Calculated properties

At the a learned potential, harmonic, on a structure that the potential relaxed and DFT didn't level, Ba3SrNb2O9 in No. 150 shows a frequency of the softest zone-centre optic mode with a machine-learning interatomic potential (negative when imaginary) of 53 cm^-1, a maximum phonon frequency at Γ from a machine-learned interatomic potential (no NAC) of 834 cm^-1, a minimum phonon frequency over cell-doubling q-points with a machine-learned interatomic potential (negative values denote imaginary frequencies) of -67 cm^-1, a MLIP minimum phonon frequency ω_min (negative if imaginary, otherwise 0) of -67 cm^-1 and a maximum phonon frequency (machine-learning potential) of 840 cm^-1. At the r2SCAN level, LiScF4 in No. 88 shows a net magnetization of 0.00 μB per atom. At the r2SCAN level, Cs2NiAs2 in No. 51 shows a density ρ of 4.38 g/cm3, a formation energy ΔEcp relative to the most competing phases of 42 meV/atom and a crystal binding energy relative to isolated atoms of 2.85 eV/atom. At the r²SCAN+rVV10 level, LiTiP2S6 in C2 shows an atomic volume of 20.1 Å³/atom. At the r²SCAN+U level, MnReBr6 in No. 189 shows a net magnetization of 0.00 μB per atom. According to r2SCAN, NiSiP in No. 198 has an E_f of -0.14 eV/atom. At the PBE level, CeTcAl2 in No. 63 shows a net magnetization of 0.00 μB per atom. According to HSE06, CaGeO3 in No. 148 has an E_f of -2.30 eV/atom. Experimentally, CaGeO3 (P-1) has a formation enthalpy of -2.66 eV/atom (298 K, thermochemical tables). According to HSE06, SrZnB2O5 in C2 has a calculated smallest valence-to-conduction band separation at the same k-point of 6.05 eV. According to r2SCAN, FeNb3Se6 in No. 182 has a largest atom-resolved magnetic moment of 3.24 μB, a magnetization of 0.00 T, a magnitude of the spin polarization at the Fermi level of 0.0 % and a FM stabilisation energy against the most favourable competing order of -11 meV per magnetic atom. According to r2SCAN, ScTi2CuB5 in No. 63 has an E_f of -0.91 eV/atom. According to HSE06, Rb2HgF4 in No. 139 has a calculated smallest valence-to-conduction band separation at the same k-point of 5.21 eV and a density ρ of 5.04 g/cm3. At the r²SCAN linear response level, CuFeSe2 in No. 111 shows a linear-response magnon bandwidth W of 162 meV, a θCW (linear response) of -1084 K and a spin-wave velocity vsw from linear-response theory of 67.2 km s⁻¹. According to r2SCAN, LuMnV2O6 in No. 26 has a largest atom-resolved magnetic moment of 4.05 μB, a magnetization of 0.34 T, a magnitude of the spin polarization at the Fermi level of 100 % and a FM stabilisation energy against the most favourable competing order of -16 meV per magnetic atom. At the an optimally tuned hybrid (PBE-based, with a spin-orbit correction) level, TlPbI3 in No. 63 shows a calculated smallest vertical gap minus fundamental gap at the optimally tuned hybrid level of 0.00 eV. According to HSE06, LiCu3ZrS4 in No. 215 has a calculated smallest valence-to-conduction band separation at the same k-point of 3.22 eV, a density ρ of 3.86 g/cm3 and a formation energy ΔEcp relative to the most competing phases of 27 meV/atom. At the HSE06 level, AgInSn2S6 in No. 12 shows an atomic volume of 24.4 Å³/atom. According to PBEsol+U+V (U and V by linear response), CaCuO2 in No. 123 (element: Cu) has a PBEsol+U+V band gap of 1.48 eV. When CaCuO2 (P4/mmm) is measured, the band gap is 1.5 eV. According to PBE, BPO4 in No. 9 has a net magnetization of 0.00 μB per atom. According to r2SCAN, BiPt2ScO8 in No. 12 has an atomic volume of 12.0 Å³/atom. According to HSEsol, SrMgZnN2 in No. 14 has an E_f of -0.61 eV/atom. At the r2SCAN level, Li2OsVO6 in No. 146 shows a density ρ of 6.14 g/cm3, a formation energy ΔEcp relative to the most competing phases of 68 meV/atom and a crystal binding energy relative to isolated atoms of 5.27 eV/atom. At the r²SCAN+rVV10 level, Mo3Si4O8S6 in No. 189 shows an atomic volume of 15.9 Å³/atom. According to r2SCAN, Ra2MnCl6 in No. 148 has an E_f of -2.45 eV/atom.